{"compound": "NaCl-type YS", "method": "DFT (PBEsol)", "near-Fermi-level density of states (DOS, window half-width ≈ 0.2 eV) [states/eV per atom]": 0.442, "avg. Fermi velocity vF [10⁵ m/s]": 8.956, "melting point [K]": 2542, "experimental value": "melting point = 2333 K (quoted from Samsonov's handbook)"}
{"compound": "Lu3Pt2PdBi3", "space_group": "Imm2", "method": "PET-OMat-S (machine-learned potential)", "modulus of rigidity (Hill average) [GPa]": 41.53, "VRH-averaged elastic modulus E [GPa]": 107.7}
{"compound": "Pt3PdSi4", "space_group": "Pmc21", "system": "uniaxial [100] strain of -1.5%", "method": "DFT (PBEsol)", "lattice parameter along the a axis [Å]": 3.519, "b-axis lattice constant [Å]": 11.98, "c [Å]": 5.600, "theoretical density [g/cm3]": 11.31, "mean nearest-neighbor separation [Å]": 2.427, "minimum distance from Pd to its nearest neighbors [Å]": 2.437}
{"compound": "SnO2", "space_group": "P6222", "method": "r2SCAN meta-GGA", "calculated minimum vertical band gap [eV]": 2.683, "experimental value": "SnO2 (P42/mnm): band gap = 3.6 eV (300 K, optical)"}
{"compound": "InGa5N6", "space_group": "Cm", "system": "+3% (001) biaxial strain", "method": "DFT-LDA", "calculated minimum vertical band gap [eV]": 0.995}
{"compound": "K5CuSb2", "space_group": "R-3m", "system": "-1.2% (0001) biaxial strain", "method": "DFT (PBEsol)", "volume [Å³/atom]": 34.1}
{"compound": "PbSn9", "space_group": "C2", "method": "PBE+D3", "N(EF) [states/eV per atom]": 0.455}
{"compound": "La2ScAlO6", "space_group": "P4/mmm", "system": "at 1.5 GPa", "method": "DFT (PBE)", "lattice parameter along the a axis [Å]": 3.962, "c [Å]": 7.786, "theoretical density [g/cm3]": 6.056, "mean nearest-neighbor separation [Å]": 2.083, "minimum distance from Al to its nearest neighbors [Å]": 1.822, "longest Al bond length in the first coordination shell [Å]": 1.981}
{"compound": "calcite CaCO3", "space_group": "R-3c", "method": "DFT (PBE)", "remark": "without LO-TO splitting", "maximum zone-center phonon frequency (no LO-TO splitting) [1/cm]": 1399, "experimental value": "CaCO3 (calcite, R-3c): highest zone-centre phonon = 1440 cm⁻¹ (powder, film, micro-Raman)"}
{"compound": "KMgNiO6I", "space_group": "P312", "system": "+1.2% (0001) biaxial strain", "method": "DFT (PBEsol)", "volume [Å³/atom]": 15.3}
{"compound": "WMo2S4Se2", "space_group": "P3m1", "method": "SCAN", "average electron effective mass [m_0]": 0.62}
{"compound": "CuMnV2Te7", "space_group": "C2", "method": "DFT (PBEsol)", "theoretical density [g/cm3]": 6.200, "mean nearest-neighbor separation [Å]": 2.589, "lattice parameter along the a axis [Å]": 7.213, "b-axis lattice constant [Å]": 11.86, "c [Å]": 7.090, "conventional unit cell angle β [°]": 100.3}
{"compound": "ZrSiO4", "space_group": "P2", "method": "DFT-LDA", "remark": "doubtful: it includes the strain energy of another functional's geometry", "formation enthalpy [eV per atom]": -3.18, "experimental value": "ZrSiO4 (phase not stated): formation enthalpy = -2034.7 kJ/mol, or -3.5147 eV/atom (298 K)"}
{"compound": "La2ZnSiO6", "space_group": "P4/mmm", "method": "DFT (PBEsol)", "theoretical density [g/cm3]": 6.957, "mean nearest-neighbor separation [Å]": 1.987, "lattice parameter along the a axis [Å]": 3.819, "c [Å]": 7.649, "⟨dNN⟩ (Zn site, 4-fold coordination) [Å]": 1.909}
{"compound": "InBNSb", "space_group": "P3m1", "method": "MACE-MPA-0 (machine-learned potential)", "modulus of rigidity (Hill average) [GPa]": 15.80, "VRH-averaged elastic modulus E [GPa]": 42.75, "elastic stiffness c11 [GPa]": 76.08, "elastic stiffness c12 [GPa]": 35.51, "elastic stiffness c13 [GPa]": 31.54, "elastic stiffness c33 [GPa]": 88.08}
{"compound": "ZnIn2S4", "system": "sheet, uniaxial ε = +3% along the shortest lattice translation", "method": "DFT (PBE)", "energy difference ΔE with respect to the unstrained lattice [meV per atom]": 4.054, "in-plane uniaxial stress (+ tensile, − compressive) [N/m]": 2.294}
{"compound": "4H-SiC", "space_group": "P63mc", "system": "initial space group P63mc, form 1", "method": "PET-MAD-S 1.6 (machine-learned potential)", "total energy with respect to the R3m structure [meV per atom]": 1.47}
{"compound": "Sr2NiF6", "space_group": "Cmce", "method": "PBE+U", "maximum local spin moment [μB]": 1.840}
{"compound": "Cu3Au-type TiPt3", "system": "ε_biax = +2.4% in the (001) plane, all other strains zero", "method": "DFT (PBEsol)", "near-Fermi-level density of states (DOS, window half-width ≈ 0.2 eV) [states/eV per atom]": 0.446, "avg. Fermi velocity vF [10⁵ m/s]": 2.488, "energy difference ΔE with respect to the unstrained lattice [meV per atom]": 28.66, "average in-plane stress (σxx + σyy)/2 (tensile > 0) [GPa]": 12.39}
{"compound": "MgSnAs2", "space_group": "R3m", "system": "+1.5% [11-20] uniaxial strain, lateral dimensions fixed", "method": "DFT (PBEsol)", "energy difference ΔE with respect to the unstrained lattice [meV per atom]": 1.501, "uniaxial stress (tension positive) [GPa]": 1.169}
{"compound": "HfSiO4", "space_group": "Cmmm", "system": "-1.2% (001) biaxial strain", "method": "PET-MAD-S 1.6 (machine-learned potential)", "remark": "without LO-TO splitting", "maximum zone-center phonon frequency (no LO-TO splitting) [1/cm]": 905, "experimental value": "unstrained HfSiO4 (I41/amd): highest zone-centre phonon = 1022 cm⁻¹ (powder, Raman spectroscopy)"}
{"compound": "WS2", "space_group": "P63/mmc", "system": "+1.5% uniaxial strain along [1-100]", "method": "PBE+D3(BJ)", "remark": "doubtful", "average electron effective mass [m_0]": 0.53}
{"compound": "CuAl2-type Zr2Fe", "system": "applied [001]–[110] shear of +3.38%", "method": "r2SCAN meta-GGA", "near-Fermi-level density of states (DOS, window half-width ≈ 0.2 eV) [states/eV per atom]": 0.869, "energy difference ΔE with respect to the unstrained lattice [meV per atom]": 1.796, "shear stress τ [GPa]": 0.881}
{"compound": "Mg2Zn3SeTe4", "space_group": "R3m", "method": "DFT (PBE)", "lattice parameter along the a axis [Å]": 4.392, "c [Å]": 54.14, "theoretical density [g/cm3]": 4.595, "mean nearest-neighbor separation [Å]": 2.661}
{"compound": "CrSO6", "space_group": "P4mm", "method": "DFT (PBEsol)", "remark": "doubtful", "formation enthalpy [eV per atom]": -1.10}
{"compound": "CoNi3GeSi3", "space_group": "Pm", "method": "DFT-LDA", "formation enthalpy [eV per atom]": -0.57}
{"compound": "Pb2ZrTiO6", "space_group": "P4/mmm", "method": "mBJ", "calculated bandgap energy [eV]": 2.38}
{"compound": "ordered Ta0.5Nb0.5N", "space_group": "P3m1", "method": "MACE-MPA-0 (machine-learned potential)", "elastic stiffness c44 [GPa]": 42.02, "Voigt-Reuss-Hill Poisson ratio ν_VRH": 0.411, "aggregate compressional wave velocity VP [km/s]": 5.376, "transverse wave speed cT in a polycrystalline solid [km/s]": 2.087, "Debye temperature from elastic constants [K]": 301.5}
{"compound": "cubic TaC", "method": "DFT-LDA", "remark": "without LO-TO splitting", "maximum zone-center phonon frequency (no LO-TO splitting) [1/cm]": 569}
{"compound": "FeI2", "system": "sheet, in-plane εxx = εyy = +0.5%", "method": "DFT (PBE)", "remark": "not the ground state", "mean nearest-neighbor separation [Å]": 2.832, "geometric thickness (center to center of the outermost atoms) [Å]": 3.210, "minimum distance from Fe to its nearest neighbors [Å]": 2.832, "longest Fe bond length in the first coordination shell [Å]": 2.832}
{"compound": "Nb2O5", "space_group": "P21/m", "system": "-1.2% uniaxial strain along [100]", "method": "PBE+D3(BJ)", "longest O bond length in the first coordination shell [Å]": 2.197, "average Poisson strain [%]": 0.338}
{"compound": "LiCaMg2", "space_group": "P4/mmm", "system": "+2.4% (001) biaxial strain", "method": "DFT (PBE)", "near-Fermi-level density of states (DOS, window half-width ≈ 0.2 eV) [states/eV per atom]": 0.569, "average in-plane stress (σxx + σyy)/2 (tensile > 0) [GPa]": 0.987}